Relaxed structures from a DFT study of interstitial Pt in MoS2 (P63/mmc)

They can include metastable forms and reference structures, such as a clean host or a free molecule. Learned potentials proposed many of the starting structures, and made any amorphous part.

A periodic cell (Mo18PtS36, charge -2), relaxed in r2SCAN+rVV10:
55
Lattice="9.5196 0 0 4.7598 8.2442 0 0 0 12.4361" pbc="T T T"
Pt 14.27 8.24 0.012
S 1.594 0.922 1.615
S 4.766 0.94 1.641
S 7.933 0.92 1.624
S 3.196 3.663 1.645
S 9.52 3.665 1.621
S 4.758 6.421 1.616
S 7.929 6.417 1.623
S 11.106 6.416 1.624
S 6.328 3.661 1.656
Mo 3.19 1.841 3.233
Mo 6.332 1.839 3.24
Mo 9.52 1.831 3.187
Mo 4.757 4.574 3.246
Mo 7.926 4.576 3.182
Mo 11.113 4.566 3.178
Mo 6.344 7.336 3.189
Mo 9.509 7.344 3.18
Mo 12.69 7.333 3.194
S 9.522 3.672 4.729
S 7.94 6.412 4.734
S 11.094 6.408 4.729
S 1.584 0.92 4.751
S 4.761 0.91 4.768
S 7.944 0.919 4.753
S 3.171 3.672 4.771
S 6.356 3.676 4.769
S 4.763 6.43 4.754
S 3.187 1.838 7.698
S 6.338 1.834 7.693
S 9.516 1.816 7.673
S 4.757 4.571 7.699
S 7.926 4.569 7.664
S 11.106 4.573 7.661
S 6.337 7.324 7.674
S 9.518 7.332 7.664
S 12.694 7.322 7.676
Mo 1.588 0.911 9.232
Mo 4.77 0.9 9.249
Mo 7.935 0.908 9.236
Mo 6.353 3.669 9.248
Mo 9.523 3.668 9.188
Mo 4.758 6.413 9.238
Mo 7.946 6.407 9.194
Mo 11.09 6.404 9.2
Mo 3.166 3.679 9.251
S 3.173 1.828 10.803
S 6.351 1.827 10.804
S 9.522 1.815 10.811
S 4.76 4.58 10.807
S 7.95 4.583 10.776
S 11.085 4.581 10.787
S 6.341 7.329 10.802
S 9.513 7.307 10.792
S 12.69 7.325 10.809

A periodic cell (Mo18PtS36, charge -1, atomic moments summing to 0.8 μB), relaxed in r2SCAN+rVV10:
55
Lattice="9.5196 0 0 4.7598 8.2442 0 0 0 12.4361" pbc="T T T"
Pt 14.273 8.241 0.007
S 1.587 0.92 1.626
S 4.765 0.935 1.636
S 7.934 0.923 1.632
S 3.189 3.665 1.638
S 6.336 3.665 1.645
S 9.52 3.664 1.62
S 4.762 6.418 1.627
S 7.929 6.42 1.621
S 11.111 6.419 1.62
Mo 3.184 1.839 3.216
Mo 6.332 1.839 3.224
Mo 9.518 1.836 3.193
Mo 4.756 4.57 3.227
Mo 7.93 4.58 3.178
Mo 11.109 4.575 3.175
Mo 6.347 7.331 3.194
Mo 9.514 7.338 3.175
Mo 12.688 7.33 3.195
S 1.586 0.921 4.747
S 7.937 0.92 4.749
S 9.523 3.676 4.731
S 4.761 6.421 4.749
S 7.943 6.413 4.733
S 11.097 6.41 4.729
S 4.759 0.914 4.755
S 3.17 3.669 4.757
S 6.358 3.676 4.759
S 3.183 1.835 7.699
S 6.335 1.832 7.695
S 9.518 1.825 7.678
S 4.756 4.567 7.697
S 7.922 4.569 7.673
S 11.108 4.576 7.674
S 6.343 7.324 7.679
S 9.52 7.329 7.676
S 12.691 7.323 7.68
Mo 1.59 0.914 9.232
Mo 7.932 0.913 9.233
Mo 9.523 3.673 9.206
Mo 4.761 6.409 9.234
Mo 7.947 6.406 9.208
Mo 11.096 6.406 9.216
Mo 4.765 0.906 9.254
Mo 3.17 3.67 9.255
Mo 6.349 3.664 9.251
S 3.168 1.825 10.808
S 6.351 1.824 10.807
S 9.518 1.821 10.8
S 4.759 4.581 10.808
S 7.942 4.579 10.786
S 11.091 4.579 10.793
S 6.342 7.324 10.795
S 9.514 7.31 10.795
S 12.696 7.327 10.8

A periodic cell (Mo18PtS36, charge -2), relaxed in HSE06:
55
Lattice="9.5196 0 0 4.7598 8.2442 0 0 0 12.4361" pbc="T T T"
Pt 14.273 8.241 0.01
S 1.587 0.917 1.631
S 7.936 0.917 1.64
S 9.519 3.664 1.646
S 4.757 6.427 1.633
S 7.928 6.416 1.649
S 11.105 6.415 1.65
S 4.766 0.94 1.662
S 3.196 3.662 1.666
S 6.326 3.66 1.678
Mo 3.185 1.838 3.228
Mo 6.335 1.837 3.236
Mo 9.519 1.83 3.186
Mo 4.756 4.577 3.242
Mo 7.927 4.575 3.183
Mo 11.11 4.564 3.179
Mo 6.343 7.335 3.188
Mo 9.507 7.343 3.181
Mo 12.689 7.332 3.192
S 1.582 0.92 4.73
S 4.76 0.911 4.744
S 7.943 0.918 4.732
S 3.171 3.67 4.746
S 6.354 3.675 4.745
S 9.521 3.67 4.708
S 4.762 6.431 4.734
S 7.939 6.411 4.712
S 11.093 6.407 4.707
S 3.187 1.838 7.721
S 6.339 1.834 7.716
S 9.517 1.815 7.694
S 4.758 4.574 7.72
S 7.927 4.57 7.687
S 11.107 4.574 7.686
S 6.337 7.325 7.695
S 9.519 7.331 7.688
S 12.695 7.323 7.697
Mo 1.589 0.912 9.234
Mo 4.772 0.9 9.247
Mo 7.936 0.908 9.238
Mo 3.169 3.681 9.25
Mo 6.353 3.67 9.246
Mo 9.523 3.666 9.191
Mo 4.76 6.414 9.24
Mo 7.943 6.408 9.197
Mo 11.095 6.407 9.204
S 3.174 1.829 10.778
S 6.351 1.828 10.779
S 9.523 1.811 10.795
S 4.76 4.581 10.782
S 7.952 4.584 10.754
S 11.084 4.581 10.765
S 6.338 7.332 10.787
S 9.513 7.306 10.77
S 12.696 7.329 10.794

A periodic cell (Mo18PtS36, charge -1, net moment 1 μB), relaxed in HSE06:
55
Lattice="9.5196 0 0 4.7598 8.2442 0 0 0 12.4361" pbc="T T T"
Pt 14.274 8.242 0.006
S 1.581 0.916 1.642
S 7.935 0.921 1.649
S 9.52 3.663 1.644
S 4.761 6.421 1.645
S 7.928 6.419 1.645
S 11.109 6.418 1.644
S 4.764 0.935 1.657
S 3.189 3.664 1.659
S 6.335 3.664 1.667
Mo 3.178 1.836 3.21
Mo 6.334 1.837 3.219
Mo 9.517 1.834 3.19
Mo 4.756 4.572 3.221
Mo 7.93 4.579 3.179
Mo 11.107 4.573 3.175
Mo 6.345 7.33 3.192
Mo 9.513 7.337 3.176
Mo 12.687 7.329 3.192
S 1.585 0.92 4.726
S 4.758 0.915 4.731
S 7.937 0.919 4.728
S 3.169 3.667 4.732
S 6.357 3.675 4.735
S 9.522 3.674 4.709
S 4.761 6.421 4.728
S 7.942 6.413 4.711
S 11.097 6.41 4.707
S 3.183 1.835 7.721
S 6.337 1.832 7.718
S 9.518 1.825 7.7
S 4.757 4.57 7.719
S 7.923 4.57 7.697
S 11.109 4.577 7.699
S 6.343 7.325 7.701
S 9.521 7.329 7.7
S 12.693 7.324 7.702
Mo 1.592 0.915 9.235
Mo 7.934 0.914 9.235
Mo 9.523 3.671 9.21
Mo 4.762 6.41 9.237
Mo 7.944 6.408 9.213
Mo 11.101 6.409 9.221
Mo 4.766 0.907 9.253
Mo 3.172 3.671 9.254
Mo 6.349 3.665 9.251
S 3.169 1.826 10.784
S 6.351 1.825 10.784
S 9.519 1.819 10.783
S 4.76 4.582 10.785
S 7.943 4.58 10.764
S 11.091 4.579 10.772
S 6.34 7.326 10.779
S 9.514 7.31 10.774
S 12.7 7.33 10.785

A periodic cell (Mo18PtS36, charge -2), relaxed in DD-RSH-CAM:
55
Lattice="9.5196 0 0 4.7598 8.2442 0 0 0 12.4361" pbc="T T T"
Pt 14.273 8.241 0.009
S 1.588 0.918 1.638
S 7.935 0.917 1.646
S 9.519 3.664 1.649
S 4.757 6.426 1.639
S 4.766 0.94 1.665
S 3.196 3.662 1.669
S 6.327 3.66 1.681
S 7.928 6.416 1.652
S 11.105 6.415 1.653
Mo 3.185 1.839 3.231
Mo 6.334 1.837 3.239
Mo 9.519 1.83 3.19
Mo 4.756 4.576 3.245
Mo 7.926 4.574 3.186
Mo 11.11 4.563 3.182
Mo 6.343 7.335 3.192
Mo 9.507 7.344 3.184
Mo 12.689 7.332 3.197
S 1.583 0.92 4.733
S 4.76 0.911 4.746
S 7.943 0.919 4.735
S 3.171 3.671 4.748
S 6.355 3.675 4.748
S 9.521 3.67 4.71
S 4.763 6.43 4.736
S 7.939 6.411 4.714
S 11.093 6.407 4.709
S 3.188 1.839 7.718
S 6.339 1.834 7.713
S 9.516 1.815 7.691
S 4.758 4.573 7.718
S 7.926 4.57 7.684
S 11.106 4.574 7.683
S 6.338 7.325 7.692
S 9.519 7.331 7.685
S 12.695 7.323 7.694
Mo 1.59 0.912 9.23
Mo 4.772 0.9 9.245
Mo 7.936 0.909 9.234
Mo 3.169 3.681 9.247
Mo 6.353 3.67 9.244
Mo 9.523 3.666 9.188
Mo 4.76 6.414 9.236
Mo 7.944 6.408 9.193
Mo 11.094 6.406 9.201
S 3.174 1.829 10.775
S 6.351 1.828 10.776
S 9.523 1.812 10.789
S 4.76 4.581 10.779
S 7.952 4.584 10.75
S 11.084 4.581 10.762
S 6.339 7.331 10.781
S 9.513 7.306 10.767
S 12.694 7.328 10.788

A periodic cell (Mo18PtS36, charge -1, net moment 1 μB), relaxed in DD-RSH-CAM:
55
Lattice="9.5196 0 0 4.7598 8.2442 0 0 0 12.4361" pbc="T T T"
Pt 14.274 8.242 0.006
S 1.583 0.917 1.648
S 9.52 3.663 1.647
S 7.928 6.419 1.648
S 11.11 6.418 1.647
S 4.765 0.936 1.66
S 7.934 0.921 1.655
S 3.189 3.664 1.663
S 6.335 3.664 1.67
S 4.761 6.42 1.651
Mo 3.179 1.836 3.213
Mo 6.334 1.838 3.222
Mo 9.517 1.834 3.194
Mo 4.756 4.571 3.225
Mo 7.93 4.579 3.181
Mo 11.107 4.573 3.178
Mo 6.345 7.33 3.195
Mo 9.513 7.337 3.178
Mo 12.687 7.329 3.196
S 1.586 0.92 4.728
S 4.758 0.914 4.733
S 7.937 0.919 4.73
S 3.169 3.668 4.735
S 6.357 3.675 4.737
S 9.522 3.674 4.711
S 4.761 6.421 4.73
S 7.942 6.413 4.713
S 11.096 6.41 4.709
S 3.184 1.835 7.719
S 6.336 1.832 7.715
S 9.518 1.825 7.698
S 4.757 4.569 7.717
S 7.923 4.57 7.694
S 11.109 4.577 7.696
S 6.343 7.325 7.698
S 9.521 7.329 7.698
S 12.692 7.323 7.7
Mo 1.592 0.915 9.231
Mo 7.934 0.914 9.232
Mo 6.349 3.665 9.248
Mo 9.523 3.672 9.207
Mo 4.762 6.41 9.233
Mo 7.944 6.407 9.209
Mo 11.1 6.408 9.218
Mo 4.766 0.907 9.251
Mo 3.172 3.672 9.251
S 3.169 1.826 10.781
S 6.351 1.825 10.78
S 9.519 1.82 10.777
S 4.759 4.582 10.781
S 7.943 4.58 10.761
S 11.091 4.579 10.768
S 6.341 7.325 10.773
S 9.514 7.31 10.771
S 12.699 7.329 10.779
